Simulation summary

| crystal | space group | case | functional | average volume per atom [Å3/atom] | experiment |
|---|---|---|---|---|---|
| Pb2SiSe4 | P21/c | - | r²SCAN+rVV10 | 28 | volume = 27.97 Å³/atom (diffraction) |
| YZrFe4 | F-43m | - | r2SCAN | 16 | - |
| CeIrGe | Pnma | - | r2SCAN | 20 | volume = 19.52 Å³/atom (diffraction) |
| ordered TiGe1.5Si0.5 | Pmma | - | r2SCAN | 16 | - |
| Ti5Bi | Cmmm | - | r²SCAN+rVV10 | 18 | - |
| ordered Ag5Ge0.125Si0.875O4 | Cm | - | r²SCANh | 14 | - |
| Th5Pb4 | P63/mcm | - | r2SCAN | 31 | - |
| YInS3 | Pnma | - | r2SCAN | 21 | - |
| ZrBr | Fm-3m | no spin | r2SCAN | 21 | ZrBr (R-3m): volume = 24.86 Å³/atom (diffraction) |
| Sc2Co | I4/mcm | - | r²SCAN+rVV10 | 19 | volume = 19.04 Å³/atom (diffraction) |
| AgHg2AlTe4 | I-42m | - | r²SCAN+rVV10 | 32 | - |
| MnTiSe4 | P2/m | - | r²SCAN+rVV10 | 22 | - |
| Na2MgBr4 | Pbam | - | r²SCAN+rVV10 | 26 | - |
| Ga4SnSb2Te | I-42m | - | r²SCAN+rVV10 | 29 | - |
| TiNb3Ni12 | Pmm2 | - | r2SCAN | 12 | - |
| RuGe | Pm-3m | - | r2SCAN | 14 | - |
| Ag16Sn7MoTe16Se8 | Pm | no spin | r²SCAN+rVV10 | 31 | - |
| BiCrO3 | Pnma | - | r2SCAN | 12 | BiCrO3 (C2/c): volume = 11.77 Å³/atom (80 K, diffraction) |
| FeAl31Bi16Sb16 | C2 | - | r²SCAN+rVV10 | 30 | - |
| Zr5GaSn3 | P63/mcm | - | r2SCAN | 21 | volume = 21.21 Å³/atom (diffraction) |
| BeSiSb2 | I-42d | no spin | r²SCAN+rVV10 | 24 | - |
| LiCrMo2O8 | P-1 | - | r²SCAN+U | 13 | - |
| K2Nb5O9 | P4/mmm | - | r2SCAN | 13 | - |
| MnIr2Zn | Fm-3m | - | r2SCAN | 14 | - |